Calculated properties

At the r2SCAN level, Li₄CdN₂ (space group C2/m, monoclinic) ((0001)-plane biaxial strain: -1.2%) shows a volume of 10.7 Å³ per atom.

At the r2SCAN-L level, Na₂SnMoN₄ (space group I-4, tetragonal) shows a volume of 15.4 Å³ per atom.

According to LDA, C₂₆H₁₈N₄Ni (space group Cmc2₁, orthorhombic) has a volume of 8.5 Å³ per atom. In experiments on C26H18N4Ni (Cmc21), the volume is 9.38 Å³/atom (150 K, diffraction).

According to PET-OMat-S (machine-learned potential), Ge₄Si₃C (space group R3m, rhombohedral) ((11-20)-plane biaxial strain: -1.5%) has a volume of 19.1 Å³ per atom.